formula  symmetry  system  functional  remark  result  expt.
Cu2HgSnSe3Te  No. 8  (010) plane strained biaxially by -1.5%, remaining dimensions unchanged  DFT-PBEsol  -  calculated energy band gap 0.00 eV  -
SiGe5  P63mc  -  DFT-PBEsol  -  bulk elastic modulus 72 GPa  -
silver aluminum sulfide  No. 160  -  DFT-r2SCAN  -  relative total energy (I-42d phase taken as zero) 89.38 meV/atom  -
V2W  No. 139  -  DFT-PBEsol  -  lowest ω_opt(Γ) (< 0 if imaginary) 210.3 cm^-1  -
InAl7N5AsP2  No. 6  -  PET-OMAD-S (machine-learned potential)  -  volume 14.4 A^3/atom  -
Au5Ni  P4/mmm  -  EAM (force field)  -  bulk elastic modulus 160 GPa  -
Mg2WAu3  No. 123  -  r2SCAN+D3(BJ)  -  density of electronic states g(E) within roughly 0.2 eV on either side of the Fermi level 0.410 states/eV per atom  -
RbTe  No. 55  -  DFT (LDA)  -  calculated lowest direct band-gap energy E_dir 0.996 eV  -
Ba2HgO2Br2  C2/m  +2.4% uniaxial strain along [001]  DSH  -  calculated energy band gap 6.24 eV  -
ordered Ba0.5Sr0.5O2  No. 59  2/2 SL  r2SCAN+D3(BJ)-ATM  -  hole effective mass (harmonic mean over directions) 1.083 m_0  -
strontium disilicide  No. 164  -  TM  -  volume 22.7 A^3/atom  SrSi2 (P4332): volume 23.04 Å³/atom (diffraction)
SrCaZrPbO6  R3  -1.6% uniaxial strain along [1-100]  DFT-r2SCAN  -  static dielectric constant ε0 20.7  -
Sn2PtSe5S  Cm  -  OFR2  -  hole effective mass (harmonic mean over directions) 0.419 m_0  -
CdZr3N  Pmmm  -  DFT-HSE06  -  E_form -0.85 eV per atom  -
Rb2Sc2F4Br3Cl  No. 107  (001) biaxial strain, ε = -4.5%  DFT-r2SCAN  -  static dielectric constant ε0 7.9  -
KLi2As  R-3m  -  PET-OMAD-S+D3(BJ) (machine-learned potential)  -  Voigt–Reuss–Hill shear modulus 20.95 GPa; Hill-averaged Young's modulus 48.28 GPa; C11 83.19 GPa; C12 12.09 GPa; C13 2.11 GPa; C33 32.95 GPa  -
In2GaP3  No. 119  -  DFT-PBEsol  -  volume 23.5 A^3/atom  -
Cs2BaMnBr6  No. 164  -  PET-OMat-S (machine-learned potential)  -  C11 10.91 GPa; C12 3.85 GPa; C13 1.87 GPa; C33 23.22 GPa; C44 -1.59 GPa  -
ordered KMgAs0.5P0.5  No. 11  2/2 SL  DFT (LDA)  -  calculated energy band gap 1.52 eV  -
Mg4Te5O3  No. 146  -  B1WC  doubtful: it includes the strain energy of another functional's geometry  mixing energy relative to MgO2 and MgTe2 in the Pa-3 structure 86.70 meV/atom  -
KAgGeCl6  No. 216  -  DFT-HSE06  without LO-TO splitting  highest phonon wavenumber at q = 0 (without LO–TO splitting) 333 cm^-1  -
In4PSb3  R3m  -3% biaxial strain in the (0001) plane  PET-OMAD-S (machine-learned potential)  -  lowest ω_opt(Γ) (< 0 if imaginary) 28.44 cm^-1  -
LaPtZn  No. 187  -  DFT-PBEsol  -  volume 21.6 A^3/atom  -
CdV2Te4  No. 12  lattice parameters set to MgV2Te4 values  DFT-HSE06  -  total magnetic moment per atom 0.57 μB per atom  -
digallium pentatelluride  No. 87  (001) biaxial strain, ε = +1.2%  PET-MAD-S 1.6 (machine-learned potential)  -  directionally averaged lattice thermal conductivity κL at room temperature 2.535 W m-1 K-1; κph(300 K) perpendicular to the c axis 2.143 W m-1 K-1; κL along the c axis at room temperature 3.320 W m-1 K-1; direction-averaged lattice contribution to the thermal conductivity at room temperature with every element isotopically pure 2.580 W m-1 K-1  -
BaPdZn2  No. 166  -  DFT-HSE06  -  C13 21.12 GPa; C33 65.31 GPa; C44 8.38 GPa; polycrystalline Poisson's ratio ν (Hill average) 0.361; isotropic aggregate VP 3.249 km/s; polycrystalline transverse sound velocity 1.514 km/s  -
AlCu  P21/m  -  DFT-r2SCAN  -  volume 13.3 A^3/atom  AlCu (C2/m): volume 14.03 Å³/atom (diffraction)
AgCd2AlS4  I-42m  -  r2SCAN+rVV10+SOC  -  volume 22.9 A^3/atom  -
Pd2InSn  No. 123  -  LAK  doubtful  average electron speed at the Fermi level 8.115 10⁵ m/s  -
ordered In1.5Ga0.5NSb  No. 8  -  DFT-PBEsol  doubtful: differences from other cells or methods may come from unequal k-meshes, smearings or other settings  ω_max(Γ) of the simulation cell 512.1 cm^-1  -
Cd4Hg2Se2TeS3  No. 5  6 GPa  Stillinger-Weber (force field)  -  lowest ω_opt(Γ) (< 0 if imaginary) 69.48 cm^-1  -
YScSi2  No. 38  -  r2SCAN+SOC  -  E_form -0.87 eV per atom  -